r²SCAN run on PS4Y (I-4), with the lattice vectors of InPS4 finished: frequency of the lowest Γ-point optical mode (negative values denote imaginary frequencies) = 47.72 cm^-1
GGA-PBE run on TaP (I41md) finished: frequency of the lowest Γ-point optical mode (negative values denote imaginary frequencies) = 139.5 cm^-1
GGA-PBEsol run on rock-salt BaS (Fm-3m), -2.4% biaxial strain in the (110) plane, other dimensions held finished: frequency of the lowest Γ-point optical mode (negative values denote imaginary frequencies) = 154.3 cm^-1, mean electronic dielectric constant ε∞ = 5.206, direction-averaged n(0) = 2.282; vs measured: unstrained BaS (Fm-3m): refractive index = 2.155 (at 589 nm); unstrained BaS (rock-salt, Fm-3m): electronic permittivity = 4.5
PET-MAD-S 1.6 (machine-learned potential) run on D022 Al3Ti (I4/mmm) finished: frequency of the lowest Γ-point optical mode (negative values denote imaginary frequencies) = 205.5 cm^-1